{"compound": "Cs2BiGaGeSe3", "space_group": "P-1, triclinic", "method": "GGA-PBEsol", "bulk modulus K [GPa]": 12}
{"compound": "Cs2Co6Ni9In13Sb4", "space_group": "R-3m, rhombohedral", "method": "r²SCAN+rVV10", "bulk modulus K [GPa]": 57}
{"compound": "CoGeTe", "space_group": "Pbca", "method": "r2SCAN meta-GGA", "bulk modulus K [GPa]": 111}
{"compound": "tantalum nitride (TaN)", "space_group": "Amm2, orthorhombic", "method": "r2SCAN meta-GGA", "bulk modulus K [GPa]": 337, "experimental value": "TaN (P-6m2): bulk modulus = 351 GPa (powder, in situ high-pressure X-ray diffraction)"}
{"compound": "Ru2Ir2Si3As", "space_group": "P2_1/c, monoclinic", "method": "r2SCAN meta-GGA", "bulk modulus K [GPa]": 231}
{"compound": "La9Pt26B10", "space_group": "I4mm", "method": "r2SCAN meta-GGA", "bulk modulus K [GPa]": 164}
{"compound": "Na3Mo4O12", "space_group": "R-3, rhombohedral", "method": "r²SCAN+U", "bulk modulus K [GPa]": 35}
{"compound": "ordered Sn0.1Si0.9", "space_group": "I-4m2, tetragonal", "method": "r²SCAN+rVV10", "bulk modulus K [GPa]": 91}
{"compound": "CaCuSb", "space_group": "P6_3/mmc, hexagonal", "method": "r2SCAN meta-GGA", "bulk modulus K [GPa]": 58}
{"compound": "Ta3Au2C2", "space_group": "R-3m", "method": "r2SCAN meta-GGA", "bulk modulus K [GPa]": 218}
{"compound": "BaPt3Al2", "space_group": "P6/mmm", "method": "r2SCAN meta-GGA", "bulk modulus K [GPa]": 128}
{"compound": "zinc hexafluorogermanate (ZnGeF6)", "space_group": "R-3, rhombohedral", "method": "r2SCAN meta-GGA", "bulk modulus K [GPa]": 36}